## Li2SrGeS3Se (Cm), in the unit cell of Li2BaGeS3Se
DFT (PBEsol) results
harmonic mean of the directional hole effective masses: 0.815 m_0

## W6CoMn2Ni3 (P4mm)
DFT (PBEsol) results
optical reflectivity at a wavelength of 589 nm: 62.65 %
index of refraction n for 589 nm light: 3.535
imaginary part of the refractive index at 589 nm: 4.158
index of refraction n for 193 nm light: 0.814
imaginary part of the refractive index at 193 nm: 2.778

## Hf3CrN4 (R-3m)
r2SCAN meta-GGA results
remark: doubtful: it includes the strain energy of another functional's geometry
E_f: -1.66 eV/atom

## Ca2Ag2Ni7Au (Pm)
HSE06 hybrid DFT results
volume per atom: 14.7 Å³/atom

## HfNbPt2S8 (P2/m)
rev-vdW-DF2 results
volume per atom: 19.9 Å³/atom

## Cu3BiTe4 (P-43m)
HSE06 hybrid DFT results
density of states within about 0.2 eV of the Fermi energy: 0.334 states/eV per atom

## C2H6Hg (P21/c)
DD-RSH-CAM results
calculated min. direct gap: 6.978 eV

## AgAlGeS4 (I-4), uniaxially strained by +2% along [001], zero transverse strain
HSE06 hybrid DFT results
calculated min. direct gap: 3.407 eV
harmonic mean of the directional hole effective masses: 1.334 m_0
median energy of optical transitions: 6.890 eV

## C4H8N10S8 (P-1)
r2SCAN+D3(BJ) results
remark: doubtful
conduction-band effective mass: 1.91 m_0

## TiSn3Se8, 2D sheet, +1.5% in-plane uniaxial strain perpendicular to the shortest lattice vector
MS0 results
electron affinity χ: 5.76 eV

## LaLi3Al2 (P6/mmm)
HSE12s results
remark: without LO-TO splitting
top zone-centre optical mode: 448 1/cm

## AgCdInSe3 (P1), Cm site ordering, fraction of unlike pairs = 71%
HSE06 hybrid DFT results
cell parameter a: 4.291 Å
cell length b: 6.177 Å
lattice parameter c: 7.479 Å
volumetric mass density: 5.543 g/cc
mean nearest-neighbour distance: 2.602 Å

## ZnTiF6 (Fm-3m), P = 8 GPa
LC-ωPBE results
calculated min. direct gap: 12.16 eV

## RbNiO6I (P312), P = 3 GPa
DFT-LDA results
volume per atom: 14.3 Å³/atom

## L10 NiFe (P4/mmm)
DFT (PBEsol) results
remark: not the ground state
E_f: 0.03 eV/atom

## In5Zn (Pmma)
SCAN results
density of states within about 0.4 eV of the Fermi energy: 0.402 states/eV per atom

## Fe3Al (I4/mmm), ε_biax = -1% in the (001) plane
DFT (PBEsol) results
volume per atom: 11.3 Å³/atom

## Fe3Sn (P6_3/mmc)
WC results
calculated bandgap: 0.00 eV

## Co2PtNi (Amm2)
EAM (force field) results
lowest ω_opt(Γ) (< 0 if imaginary): 74.80 1/cm

## 3R-GaSe, uniaxial strain ε = +0.8% along [1-100]
rev-vdW-DF2 results
calculated bandgap: 0.58 eV
measured: unstrained GaSe (R3m): band gap 2.01 eV (295 K, photoluminescence peak)

## pentaerythritol (C5H12O4), P = 2 GPa
HSE06+D3 results
conduction-band effective mass: 0.78 m_0

## Al2SSe2 (Cc), uniaxial strain ε = -1% along [001]
MACE-MPA-0 (machine-learned potential) results
energy difference ΔE with respect to the unstrained lattice: 0.518 meV atom⁻¹
σ (uniaxial, tension positive): -0.668 GPa

## Co3AgAl4 (Im-3m)
r2SCAN meta-GGA results
remark: doubtful
polycrystalline P-wave velocity: 6.498 km/s
vt (polycrystal): 3.754 km/s
θD from elastic constants: 532.8 K

## Rb2CuAuI6 (I4/mmm)
DFT (PBEsol) results
harmonic mean of the directional hole effective masses: 0.238 m_0

## Cu4CdAl (C2/m)
HSE06 hybrid DFT results
density of states within about 0.2 eV of the Fermi energy: 0.222 states/eV per atom

## Nb3MoAl2B2 (P3m1)
PET-OMat-S (machine-learned potential) results
C44: 124.1 GPa
Poisson's ratio νH in the Hill approximation: 0.247
polycrystalline P-wave velocity: 6.736 km/s
vt (polycrystal): 3.903 km/s
θD from elastic constants: 522.7 K

## spinel ZnTi2O4, ε_biax = -1% in the (111) plane
r2SCAN meta-GGA results
cell parameter a: 8.437 Å
volumetric mass density: 4.981 g/cc
mean nearest-neighbour distance: 1.974 Å
minimum distance from O to its nearest neighbors: 1.946 Å
maximum first-shell bond length around oxygen: 2.043 Å
out-of-plane strain ε⊥ for the (111) orientation: 1.188 %

## Cs2PdTe2 (Immm)
vdW-DF results
conduction-band effective mass: 0.65 m_0

## Nb2FeIr (P4/mmm)
MACE-MPA-0 (machine-learned potential) results
remark: without LO-TO splitting
top zone-centre optical mode: 201 1/cm

## Li2CrI4 (C2/m)
HSE06 hybrid DFT results
calculated bandgap: 2.41 eV

## ordered BaZr0.5Ti0.5O3 (P4/mmm)
LDA+U results
volume per atom: 13.4 Å³/atom

## Ca4Hf3O10 (I4/mmm)
SevenNet-0 (machine-learned potential) results
volume per atom: 14.1 Å³/atom